GeBi$_2$Se$_4$ [I$\bar{4}$m2] by r2SCAN meta-GGA → ρ 6.915 g cm⁻³, average nearest-neighbour interatomic distance 2.854 angstrom, a-axis lattice constant 5.820 angstrom, lattice parameter c 11.43 angstrom, mean first-shell distance at the Se site 2.901 angstrom
Sn$_3$Ge$_5$Se$_8$ [P1] by r²SCAN+rVV10 → ρ 5.587 g cm⁻³, average nearest-neighbour interatomic distance 2.589 angstrom, a-axis lattice constant 5.998 angstrom, cell length b 6.004 angstrom, lattice parameter c 11.26 angstrom
Ca$_2$SiTe$_4$ [Imma], Imma order with 46% unlike pairs by DFT (PBEsol) → ρ 4.949 g cm⁻³, average nearest-neighbour interatomic distance 2.914 angstrom, a-axis lattice constant 7.397 angstrom, cell length b 9.178 angstrom, lattice parameter c 12.23 angstrom
scheelite-type lanthanum arsenate by DFT (PBEsol) → ρ 5.857 g cm⁻³, average nearest-neighbour interatomic distance 1.836 angstrom, a-axis lattice constant 5.173 angstrom, lattice parameter c 11.78 angstrom, mean La-site bond distance (CN = 8) 2.501 angstrom [measured: a = 5.169 Å (X-ray diffraction)]
Al$_4$GaP$_5$ [I$\bar{4}$] by r2SCAN meta-GGA → ρ 2.701 g cm⁻³, average nearest-neighbour interatomic distance 2.367 angstrom, a-axis lattice constant 8.647 angstrom, lattice parameter c 5.468 angstrom, mean P-site bond distance (CN = 4) 2.368 angstrom
Ti4Se5S3 [Pm] by r²SCAN+D3(BJ) → ρ 4.464 g cm⁻³, average nearest-neighbour interatomic distance 2.462 angstrom, a-axis lattice constant 6.023 angstrom, cell length b 3.481 angstrom, lattice parameter c 12.26 angstrom, cell angle beta (conventional cell) 98.92 deg
ReSTe [F$\bar{4}$3m], -3% uniaxial strain along [110] by r2SCAN meta-GGA → ρ 8.960 g cm⁻³, average nearest-neighbour interatomic distance 2.486 angstrom, d$_{min}$(Re–first shell) 2.327 angstrom, longest Re bond length in the first coordination shell 2.335 angstrom, ⟨ε$_⊥$⟩ 0.765 %
Hf$_2$VSn [P4/mmm] by r2SCAN meta-GGA → ρ 11.21 g cm⁻³, average nearest-neighbour interatomic distance 2.914 angstrom, a-axis lattice constant 3.508 angstrom, lattice parameter c 6.338 angstrom, mean Sn-site bond distance (CN = 14) 3.173 angstrom
Sr2Ge3Se8 [C2/m] by HSE06 hybrid DFT → ρ 4.871 g cm⁻³, average nearest-neighbour interatomic distance 2.606 angstrom, a-axis lattice constant 14.83 angstrom, cell length b 7.597 angstrom, lattice parameter c 6.525 angstrom, cell angle beta (conventional cell) 108.1 deg
BaMn2In2 [I4/mmm] by DFT (PBEsol) → ρ 6.362 g cm⁻³, average nearest-neighbour interatomic distance 2.904 angstrom, a-axis lattice constant 4.504 angstrom, lattice parameter c 12.27 angstrom, mean In-site bond distance (CN = 5) 2.796 angstrom
Nb$_6$NiGa [Pm$\bar{3}$] by r2SCAN meta-GGA → ρ 8.527 g cm⁻³, average nearest-neighbour interatomic distance 2.581 angstrom, a-axis lattice constant 5.112 angstrom, mean Nb-site bond distance (CN = 14) 2.970 angstrom
Ta$_3$NbRu$_3$Co [Amm2] by r2SCAN meta-GGA → ρ 13.44 g cm⁻³, average nearest-neighbour interatomic distance 2.610 angstrom, a-axis lattice constant 3.074 angstrom, cell length b 8.777 angstrom, lattice parameter c 9.137 angstrom, mean first-shell distance at the Ta site 2.843 angstrom
Co$_3$Pd$_5$ [P4/mmm] by DFT (PBEsol) → ρ 11.18 g cm⁻³, average nearest-neighbour interatomic distance 2.579 angstrom, a-axis lattice constant 2.669 angstrom, lattice parameter c 14.78 angstrom, mean Pd-site bond distance (CN = 12) 2.673 angstrom
Ag$_5$PdSn$_2$ [R3m] by DFT (PBEsol) → ρ 10.32 g cm⁻³, average nearest-neighbour interatomic distance 2.812 angstrom, a-axis lattice constant 4.646 angstrom, lattice parameter c 22.81 angstrom, mean Pd-site bond distance (CN = 8) 2.822 angstrom
TiSnO$_4$ [I$\bar{4}$m2] by HSE06 hybrid DFT → ρ 5.089 g cm⁻³, average nearest-neighbour interatomic distance 1.979 angstrom, a-axis lattice constant 3.840 angstrom, lattice parameter c 10.21 angstrom, mean Sn-site bond distance (CN = 6) 2.040 angstrom
MnRhAu [P4/nmm] by DFT (PBEsol) → ρ 13.39 g cm⁻³, average nearest-neighbour interatomic distance 2.637 angstrom, a-axis lattice constant 2.814 angstrom, lattice parameter c 11.11 angstrom, mean Mn-site bond distance (CN = 12) 2.715 angstrom
Bi$_3$RuAl$_2$O$_9$ [P$\bar{3}$m1] by r2SCAN meta-GGA → ρ 9.060 g cm⁻³, average nearest-neighbour interatomic distance 2.008 angstrom, a-axis lattice constant 5.346 angstrom, lattice parameter c 6.857 angstrom, mean Al-site bond distance (CN = 6) 1.884 angstrom
LaCo$_2$ [Fd$\bar{3}$m], spins alternating (001) planes by DFT (PBEsol) → ρ 9.414 g cm⁻³, average nearest-neighbour interatomic distance 2.665 angstrom
Cs$_2$LuScS$_4$ [R$\bar{3}$m] by HSE06 hybrid DFT → ρ 4.734 g cm⁻³, average nearest-neighbour interatomic distance 2.870 angstrom, a-axis lattice constant 3.950 angstrom, lattice parameter c 47.82 angstrom, mean S-site bond distance (CN = 3) 2.679 angstrom
PbHg$_4$Se$_5$ [I$\bar{4}$m2] by HSE06 hybrid DFT → ρ 7.408 g cm⁻³, average nearest-neighbour interatomic distance 2.712 angstrom, a-axis lattice constant 4.440 angstrom, lattice parameter c 31.94 angstrom, mean Se-site bond distance (CN = 4) 2.738 angstrom
CdLa$_2$MnO$_6$ [R3], R3 order with 43% unlike pairs by HSE06 hybrid DFT → ρ 6.815 g cm⁻³, average nearest-neighbour interatomic distance 2.034 angstrom, a-axis lattice constant 5.809 angstrom, lattice parameter c 27.08 angstrom
CsCuSe [P6$_3$/mmc] by r2SCAN meta-GGA → ρ 5.357 g cm⁻³, average nearest-neighbour interatomic distance 2.851 angstrom, a-axis lattice constant 4.207 angstrom, lattice parameter c 11.14 angstrom, mean Cs-site bond distance (CN = 12) 3.695 angstrom
Kr (krypton) [P6$_3$/mmc] by HSE06+D3 → ρ 2.458 g cm⁻³, average nearest-neighbour interatomic distance 4.309 angstrom, a-axis lattice constant 4.309 angstrom, lattice parameter c 7.043 angstrom, mean Kr-site bond distance (CN = 12) 4.310 angstrom [measured: Kr (P63/mmc): a = 4 Å (film, 26 K); Kr (fcc, Fm-3m): density = 2.826 g/cm³ (solid)]
Sc$_2$InTe [P6$_3$/mmc] by r2SCAN meta-GGA → ρ 5.384 g cm⁻³, average nearest-neighbour interatomic distance 2.945 angstrom, a-axis lattice constant 3.935 angstrom, lattice parameter c 15.29 angstrom, mean Te-site bond distance (CN = 6) 2.920 angstrom
Ga4In4P5As3 [Pmm2] by r2SCAN meta-GGA → ρ 4.875 g cm⁻³, average nearest-neighbour interatomic distance 2.445 angstrom, a-axis lattice constant 4.051 angstrom, cell length b 8.117 angstrom, lattice parameter c 11.58 angstrom, mean In-site bond distance (CN = 4) 2.563 angstrom
YCo$_2$Mg$_3$ [P6/mmm] by r2SCAN meta-GGA → ρ 4.000 g cm⁻³, average nearest-neighbour interatomic distance 2.748 angstrom, a-axis lattice constant 5.696 angstrom, lattice parameter c 4.131 angstrom, mean Co-site bond distance (CN = 6) 2.640 angstrom
AgInTe$_2$ (silver indium telluride) [P2$_1$] by r2SCAN meta-GGA → ρ 5.792 g cm⁻³, average nearest-neighbour interatomic distance 2.774 angstrom, a-axis lattice constant 7.903 angstrom, cell length b 7.548 angstrom, lattice parameter c 9.187 angstrom, cell angle beta (conventional cell) 90.19 deg [measured: AgInTe2 (chalcopyrite, I-42d): density = 6.12 g/cm³ (X-ray)]
Ir2Ag3 [R-3m] by r2SCAN meta-GGA → ρ 14.89 g cm⁻³, average nearest-neighbour interatomic distance 2.760 angstrom, a-axis lattice constant 2.760 angstrom, lattice parameter c 35.90 angstrom, mean Ir-site bond distance (CN = 12) 2.814 angstrom
EuCo$_4$P$_3$ [P4/mmm] by DFT (PBEsol) → ρ 7.553 g cm⁻³, average nearest-neighbour interatomic distance 2.277 angstrom, a-axis lattice constant 3.643 angstrom, lattice parameter c 7.963 angstrom, mean Co-site bond distance (CN = 9) 2.406 angstrom
TeO$_2$H$_2$ [P4/mmm] by r²SCAN+D3(BJ) → ρ 2.511 g cm⁻³, average nearest-neighbour interatomic distance 1.493 angstrom, a-axis lattice constant 3.983 angstrom, mean first-shell distance at the H site 0.746 angstrom
Pt3SiGe4 [Pm] by r2SCAN meta-GGA → ρ 10.55 g cm⁻³, average nearest-neighbour interatomic distance 2.467 angstrom, a-axis lattice constant 5.372 angstrom, cell length b 3.773 angstrom, lattice parameter c 7.095 angstrom, cell angle beta (conventional cell) 98.47 deg
Mg$_3$La$_2$O$_6$ [R3m] by HSE06 hybrid DFT → ρ 4.425 g cm⁻³, average nearest-neighbour interatomic distance 2.057 angstrom, a-axis lattice constant 3.745 angstrom, lattice parameter c 41.41 angstrom, mean first-shell distance at the La site 2.362 angstrom